Computed values

Q: What does HSEsol give for PtS (P42/mmc) (at 6 GPa)?
A: The theoretical smallest direct gap is 1.762 eV.
When PtS (P42/mmc) at ambient pressure is measured, the band gap is 0.64 eV (thermal gap).

Task: estimate the PET-OMat-S (machine-learned potential) result for Au2AgGa (I4/mmm) (remark: doubtful: it relaxed to a cell whose proportions differ from the given one's by over 8%).
Answer: lowest Γ-point phonon frequency excluding acoustic modes (imaginary reported as negative) 34.06 1/cm

Q: What does r²SCAN+D3(BJ)-ATM+SOC give for WRu2Ge (P4/mmm)?
A: The atomic volume is 14 Å^3/atom.

Task: estimate the rev-vdW-DF2 result for IrO2 (P42/mnm) (remark: without LO-TO splitting).
Answer: maximum zone-center phonon frequency (no LO-TO splitting) 745 1/cm
When it is measured, the highest zone-centre phonon is 752 cm⁻¹ (rutile, A1g, highest of Raman-active modes only, Raman scattering).

Task: estimate the hybrid DFT (HSE06) result for ordered In0.25Al0.75As0.25Sb0.75 (P3m1).
Answer: theoretical smallest direct gap 0.272 eV

Q: What does vdW-DF give for Mg2NbPd3 (P4/mmm) (ε_biax = +2% in the (100) plane) (remark: doubtful)?
A: The E(ε) − E(0) is 8.327 meV atom⁻¹.

Task: estimate the DFT-PBEsol result for Ru6ZnGaSn4 (P6/mmm).
Answer: C44 63.65 GPa and largest single-site spin moment (m_max) 0.475 μ_B

Task: estimate the DFT (r2SCAN) result for Al3PAs2 (I-4m2) (ε_biax = -2% in the (001) plane).
Answer: lattice parameter a 3.887 Å, c-axis length 17.12 Å, density 3.360 g cm⁻³, average nearest-neighbor distance 2.402 Å, minimum first-shell coordination distance d_min of As 2.430 Å and largest As–ligand distance in the first coordination shell 2.430 Å

Q: What does DFT-PBEsol give for AuCdAlTe3 (Cm)?
A: The bulk modulus is 50 GPa.

Task: estimate the PBEsol+SOC result for W2VSe4Te2 (P3m1).
Answer: electronic DOS in a window of about ±0.2 eV centered on the Fermi energy 0.261 states/eV per atom, largest single-site spin moment (m_max) 0.763 μ_B and maximum on-site orbital magnetic moment (absolute value) 0.015 μ_B

Q: What does HSE06+D3(BJ) give for ordered GeS0.5Se1.5 (Cm) (biaxially strained by -3.6% in the (001) plane, cell otherwise fixed)?
A: The lowest Γ-point phonon frequency excluding acoustic modes (imaginary reported as negative) is 75.34 1/cm.

Task: estimate the PET-MAD-S 1.6 (machine-learned potential) result for Zr4C3N (P4/mmm).
Answer: ΔHf -1.3 eV atom⁻¹

Q: What does DFT (r2SCAN) give for LiCuS (P-6m2)?
A: The density is 3.666 g cm⁻³, the average nearest-neighbor distance is 2.426 Å, the lattice parameter a is 3.816 Å, the c-axis length is 3.684 Å and the average Li-site bond length (12 nearest neighbors) is 2.872 Å.

Q: What does PET-OMat-S+D3(BJ) (machine-learned potential) give for HfSn2GeO8 (Imm2)?
A: The lowest Γ-point phonon frequency excluding acoustic modes (imaginary reported as negative) is 64.91 1/cm, the lattice thermal conductivity (κxx + κyy + κzz)/3 at 300 K is 14.98 W/m·K and the average lattice thermal conductivity of the isotopically pure crystal at 300 K is 15.29 W/m·K.

Task: estimate the MACE-MPA-0 (machine-learned potential) result for SrPd2In (R-3m).
Answer: ΔHf -0.6 eV atom⁻¹

Task: estimate the DFT (r2SCAN) result for IrGa (Pnma).
Answer: atomic volume 15 Å^3/atom
In the lab, IrGa (Pm-3m) shows a volume of 13.55 Å³/atom (diffraction).

Task: estimate the DFT (r2SCAN) result for Y2CoPtB (P4/mmm) (ε_biax = +3% in the (110) plane).
Answer: atomic volume 19 Å^3/atom

Q: What does LDA (VWN) give for LuZr3N4 (Cmmm)?
A: The theoretical Eg is 0.0 eV.

Task: estimate the hybrid DFT (HSE06) result for YVOSe2 (C2/m) (at a pressure of 2.5 GPa).
Answer: net spin moment 0.4 μ_B/atom

Q: What does DFT-PBEsol give for Sc3HfTi2P6 (C2/m)?
A: The ΔHf is -1.4 eV atom⁻¹.

Task: estimate the BEEF-vdW result for MgTaNi2 (Fm-3m) (lattice fixed to that of MgTaRu2).
Answer: net spin moment 0.0 μ_B/atom

Q: What does DFT-PBEsol give for Cs2CdS2 (Ibam) (+1.6% biaxial strain in the (010) plane, other dimensions held)?
A: The lowest Γ-point phonon frequency excluding acoustic modes (imaginary reported as negative) is 36.64 1/cm, the ⟨ε∞⟩ is 4.146 and the isotropically averaged refractive index n(λ → ∞) is 2.036.

Q: What does PET-MAD-S 1.6+D3(BJ) (machine-learned potential) give for stannite Cu2HgSiTe4 (I-42m)?
A: The atomic volume is 28 Å^3/atom.

Task: estimate the MACE-MPA-0 (machine-learned potential) result for CsKPH (P3m1).
Answer: C44 1.68 GPa, VRH Poisson's ratio 0.390, longitudinal sound velocity vl (polycrystalline) 2.353 km s⁻¹, isotropic aggregate VS 0.998 km s⁻¹ and ΘD (elastic) 104.6 K

Q: What does PET-OMat-S (machine-learned potential) give for ordered Mg0.6Zn0.4O (I4/mmm)?
A: The atomic volume is 10 Å^3/atom.

Task: estimate the hybrid DFT (HSE06) result for CaMg2Au3 (P4/mmm).
Answer: theoretical Eg 0.0 eV

Q: What does DFT-PBEsol give for Sb2Ga3BP6 (Pmm2)?
A: The ΔHf is 0.0 eV atom⁻¹.

Task: estimate the DFT (r2SCAN) result for PbCdSSe (P3m1) (remark: doubtful).
Answer: κph ∥ c at 300 K 1.967 W/m·K

Q: What does DFT (r2SCAN) give for Ca3YSc2Pt6 (C2)?
A: The theoretical Eg is 0.0 eV.

Q: What does revPBE0 give for Al6N2P3As (P3m1)?
A: The atomic volume is 17 Å^3/atom.

Task: estimate the PET-OMAD-S (machine-learned potential) result for Hf2Mo3Pt (R-3m) (lattice fixed to that of Hf2Ta3Pt) (remark: without LO-TO splitting).
Answer: maximum zone-center phonon frequency (no LO-TO splitting) 241 1/cm

Q: What does vdW-DF-cx give for Ti4GeC2Sb (P-6m2) (remark: doubtful: it includes the strain energy of another functional's geometry)?
A: The ΔHf is -0.8 eV atom⁻¹.